First-principles data

We ran EAM (force field) on Ni₃Pd₃PtFe [P4̄m2, No. 115] (shear strain of +1.5% between the [001] and [100] directions) and found that its strain-induced change in total energy is 0.721 meV per atom and its τ is 1.187 GPa.

When SnTl₂Cl₆ [Fm3̄m, No. 225] (at a pressure of 1 GPa) is calculated with PBEsol (remark: doubtful), the hole effective mass m_h* harmonically averaged over directions is 1.083 m₀.

When NbTaSe₅ [Cmcm, No. 63] is calculated with HSE03, the calculated band gap is 0.00 eV.

When InP (P63mc) is measured, the band gap is 1.42 eV (nanostructure, 300 K, photoluminescence). When WZ InP (-3% equibiaxial strain in (112̄0), other strain components zero) is calculated with HSE06@PBE, the calculated band gap is 1.77 eV.

When Mg₂PBr [R3m, No. 160] (using the Mg₂PI cell parameters) is calculated with HSE06@PBE, the calculated band gap is 1.23 eV.

We ran LDA on pyrite-type NiS₂ [Pa3̄, No. 205] and found that its density of electronic states g(E) within roughly 0.4 eV on either side of the Fermi level is 0.692 states/eV per atom.

When AlFeCsF₆ [Imma, No. 74] is calculated with PBE+U, the magnetization M is 0.00 μB/atom.

We ran SevenNet-l3i5 (machine-learned potential) on NbBiSb₂O₁₀ [Pm, No. 6] (remark: without LO-TO splitting) and found that its highest Γ-point phonon frequency is 801 cm^-1.

When AlGaAu [F4̄3m, No. 216] is calculated with WC, the calculated band gap is 0.00 eV.

When ordered K₀.₅Rb₀.₅Au [Fm3̄m, No. 225] is calculated with r2SCAN+rVV10, the v_L (polycrystal) is 2.181 km s⁻¹, the speed of sound (shear waves, polycrystal) is 1.200 km s⁻¹ and the Debye temperature from elastic constants is 126.5 K.

When 2H-Si₀.₅Ge₀.₅ is calculated with PBEsol, the bulk modulus B is 82 GPa.

Experimentally, unstrained Co (P63/mmc) has a saturation moment per atom of 1.72 μB (bulk). We ran PW91 on hcp Co [P63/mmc] (+0.8% biaxial strain in the (0001) plane) and found that its magnetization M is 1.54 μB/atom.